Calculated properties

When orthorhombic ordered Sc0.5Al0.5N in #59 (-1.5% axial strain in the [100] direction) is calculated with SevenNet-l3i5 (machine-learned potential), the volume is 10 Å³ per atom.
We ran SOGGA11 on trigonal C4HfMoSi2 in #156 (biaxially strained by +2% in the (0001) plane) and found that its energy relative to the unstrained cell is 11.63 meV/atom and its mean in-plane stress, positive in tension is 7.426 GPa.
When trigonal HgS3Se3Zn5 in #156 is calculated with BEEF-vdW, the mean electron effective mass is 0.10 electron masses.
When trigonal Ca2F6Mg in #162 is calculated with GGA-PBEsol, the hole mass (harmonic mean over directions) is 2.131 m_e, the shear modulus (Hill average) is 36.23 GPa, the Young's modulus (Hill average) is 93.91 GPa, the elastic constant C11 is 138.6 GPa and the elastic constant C12 is 62.63 GPa.
We ran DFT-LDA on CaFe2Al3 in P4/mmm (+3.38% shear strain between [110] and [001]) and found that its density of states within about 0.2 eV of the Fermi level is 1.094 states/eV per atom, its spin polarisation near the Fermi level is -37.99 % and its largest spin moment on one atom is 1.337 μB.
We ran HSEsol on α-Hf (biaxially strained by +1% in the (10-10) plane) and found that its volume is 22 Å³ per atom. Experimentally, unstrained Hf (P63/mmc) has a volume of 22.38 Å³/atom (diffraction).
When WRu3 in Pmmn is calculated with r²SCAN, the formation energy is 0.0 eV per atom.
We ran DFT-LDA on tetragonal Al2Sc3Zn in #123 (biaxially strained by +1.5% in the (110) plane) and found that its density of states within about 0.2 eV of the Fermi level is 0.603 states/eV per atom, its energy relative to the unstrained cell is 4.984 meV/atom and its mean in-plane stress, positive in tension is 2.847 GPa.
When cubic Cu4LiZr in #216 is calculated with BLYP, the formation energy is -0.2 eV per atom.
We ran GGA-PBEsol on trigonal Ag2S2Sr in #164 (remark: without LO-TO splitting) and found that its highest zone-center phonon frequency is 259 cm⁻¹.
When quaternary Heusler CoMnNiSn (biaxially strained by +1% in the (001) plane) is calculated with r²SCAN, the net magnetic moment is 1.5 μB per atom. In the lab, unstrained CoMnNiSn (F-43m) shows a saturation moment per atom of 1.2 μB (5 K, magnetisation isotherm to 50 kOe).
When cubic AlIrTiZn in #216 is calculated with PET-MAD-S 1.6 (machine-learned potential), the formation energy is -0.6 eV per atom.
We ran r²SCAN on trigonal Al3Ba2InO8 in #143 (remark: doubtful) and found that its hole mass (harmonic mean over directions) is 2.985 m_e.
We ran AM05 on tetragonal Au3CuHf2 in #99 and found that its density of states within about 0.2 eV of the Fermi level is 0.508 states/eV per atom.
We ran r²SCAN on 3R-CuInO2 and found that its volume is 14 Å³ per atom. As measured, CuInO2 (R-3m) has a volume of 13.60 Å³/atom (diffraction).
We ran r²SCAN on cubic TaW3 in #223 (remark: without LO-TO splitting) and found that its highest zone-center phonon frequency is 223 cm⁻¹.
When Mg2HgZn2Se5 in R3m is calculated with HSE, the lowest optical phonon at the zone centre (negative if imaginary) is 24.05 cm⁻¹.
When tetragonal AlCuSe4Si in #82 is calculated with r²SCAN (remark: without LO-TO splitting), the highest zone-center phonon frequency is 417 cm⁻¹.
We ran HSE12s on CaMg3Se4 in Cm (-2.4% uniaxial strain along [010]) and found that its calculated band gap is 3.5 eV.
When trigonal Ge5Pb in #156 is calculated with r²SCAN (remark: doubtful; metallic, and in good metals electrons carry most of the heat; the lattice part leaves out scattering by electrons, so may be too high), the lattice thermal conductivity along the c axis at 300 K is 8.545 W/(m K).
When orthorhombic Mo2S8TaV in #25 (+4.5% shear deformation between [010] and [100]) is calculated with HSE06+D3(BJ), the calculated band gap is 0.0 eV.
When Al3BN4 in P-43m is calculated with HSE, the formation energy is -1.2 eV per atom.
We ran GGA-PBEsol on Rb4ClBr3 in Pm-3m (+2.4% uniaxial strain along [110], other dimensions held) and found that its calculated band gap is 4.3 eV.
We ran rVV10 on rhombohedral O18Se7Te in #146 and found that its volume is 13 Å³ per atom.
When orthorhombic In2LaPdSi in #44 is calculated with r²SCAN, the electron-phonon coupling constant λ is 0.362 and the electrons' mean free path at 300 K is 9.050 nm.
We ran MACE-MPA-0 (machine-learned potential) on rhombohedral Ag2Cl6SnSr in #146 and found that its formation energy is -1.3 eV per atom.
We ran PET-OMat-S (machine-learned potential) on ZrIrZnIn in F-43m (+1% uniaxial strain along [110]) and found that its volume is 18 Å³ per atom.
When hexagonal ordered Na0.5Li0.5O in #187 is calculated with r²SCAN, the volume is 11 Å³ per atom.
We ran HSE on trigonal GeRu5 in #164 and found that its calculated band gap is 0.0 eV.
When trigonal Al2Se3Te2Zn2 in #164 is calculated with PET-OMAD-S+D3(BJ) (machine-learned potential), the volume is 23 Å³ per atom.
We ran r²SCAN on tetragonal Ge2SnTe2Ti in #99 (+2.4% axial strain in the [001] direction) and found that its volume is 23 Å³ per atom.
We ran HLE17 on hexagonal Al3NP2 in #186 and found that its mean electron effective mass is 0.23 electron masses.